Computed values

When Pb3Ta2O8 (C2) is calculated with PBEsol, the volumetric mass density is 9.495 g/cm3, the average nearest-neighbor distance is 1.993 Å, the length of lattice vector a is 9.901 Å, the unit-cell parameter b is 5.843 Å, the c is 7.774 Å and the conventional unit-cell parameter β is 120.2 deg.

We ran PBEsol on ZrNiGe2Si2 (C2) and found that its volumetric mass density is 6.309 g/cm3, its average nearest-neighbor distance is 2.615 Å, its length of lattice vector a is 4.926 Å, its unit-cell parameter b is 8.364 Å, its c is 5.079 Å and its conventional unit-cell parameter β is 117.9 deg.

When MoAs (I41md) is calculated with LDA, the volumetric mass density is 9.043 g/cm3, the average nearest-neighbor distance is 2.525 Å, the length of lattice vector a is 3.312 Å, the c is 11.44 Å and the mean bond length between the Mo site and its 6 nearest neighbours is 2.528 Å.

When PbSrHf2O6 (P4/mmm) is calculated with PBEsol, the volumetric mass density is 9.016 g/cm3, the average nearest-neighbor distance is 2.217 Å, the length of lattice vector a is 5.796 Å, the c is 4.100 Å and the mean bond length between the Pb site and its 12 nearest neighbours is 2.913 Å.

We ran PBEsol on B2CoFe (No. 74) and found that its volumetric mass density is 7.366 g/cm3, its average nearest-neighbor distance is 1.946 Å, its length of lattice vector a is 2.880 Å, its unit-cell parameter b is 2.933 Å, its c is 14.56 Å and its mean bond length between the Co site and its 7 nearest neighbours is 2.104 Å.

We ran PBEsol on Cu2TlTe2 (I4/mmm) and found that its volumetric mass density is 8.287 g/cm3, its average nearest-neighbor distance is 2.778 Å, its length of lattice vector a is 3.916 Å, its c is 15.33 Å and its mean bond length between the Te site and its 4 nearest neighbours is 2.601 Å. Experiment gives it c = 15.21 Å (single crystal, single-crystal X-ray diffraction).

We ran PBEsol on BaNbIr6Si4 (P6/mmm) and found that its volumetric mass density is 12.84 g/cm3, its average nearest-neighbor distance is 2.531 Å, its length of lattice vector a is 5.509 Å, its c is 7.363 Å and its mean bond length between the Nb site and its 20 nearest neighbours is 3.287 Å.

When Au3Ge4PdSr2 (No. 24) is calculated with r2SCAN, the volumetric mass density is 9.185 g/cm3, the average nearest-neighbor distance is 2.728 Å, the length of lattice vector a is 6.372 Å, the unit-cell parameter b is 10.31 Å and the c is 12.80 Å.